DFT results

M05 predicts that 1T-HfS2 (space group P-3m1) (+3.6% uniaxial strain along [1-100], other dimensions held) has a theoretical band gap of 2.87 eV. Experiment gives HfS2 (P-3m1) a band gap of 2.06 eV (an indirect gap, at 20 K, by optical transmittance and thermoreflectance, on a single crystal).

vdW-DF predicts that cubic Ca2MnO6Zr (space group Fm-3m) (remark: not the ground state; doubtful: it includes the strain energy of another functional's geometry) has an E_form of -2.95 eV per atom.

HSE06 hybrid DFT predicts that cubic In4MgO8Zn (space group F-43m) (-2.25% uniaxial strain along [111], other dimensions held) has a theoretical band gap of 3.32 eV.

DFT (PBEsol) predicts that orthorhombic GeNb2SnZr2 (space group Cmcm) (remark: doubtful: the cell and its end members may not have kept one structure) has a ZrNbSn–ZrNbGe mixing energy (I4/mmm endmembers as reference) of 34.12 meV atom⁻¹.

r2SCAN meta-GGA predicts that rhombohedral Al4As4HgSe (space group R3m) has a theoretical direct gap E_g,dir of 1.517 eV.

HSE06 hybrid DFT gives monoclinic Br2O2Pb4S (space group C2/m) a theoretical band gap of 2.44 eV.

HSE06 hybrid DFT predicts that SrNi2Cd (space group R-3m) has an average volume per atom of 21.4 Å3/atom.

r2SCAN meta-GGA predicts that monoclinic Cs2Mg2SnTe4 (space group C2/m) (remark: without LO-TO splitting) has a highest Γ-point phonon frequency of 288 cm-1.

r2SCAN meta-GGA predicts that orthorhombic GaLa2Zn (space group Pmm2) has an average volume per atom of 25.8 Å3/atom.

DFT (PBEsol) gives A15 Nb3Si (space group Pm-3n) a density of electronic states g(E) within roughly 0.4 eV on either side of the Fermi level of 1.083 states/eV per atom.

PBEsol+SOC predicts that cooperite (PtS) (-3% biaxial strain in the (100) plane) has a theoretical band gap of 0.36 eV. As measured, unstrained PtS (P42/mmc) has a band gap of 0.64 eV (thermal gap).

GLLB-SC gives rhombohedral K2O8PbSe2 (space group R-3m) (-1.6% biaxial strain in the (11-20) plane) a theoretical band gap of 6.08 eV.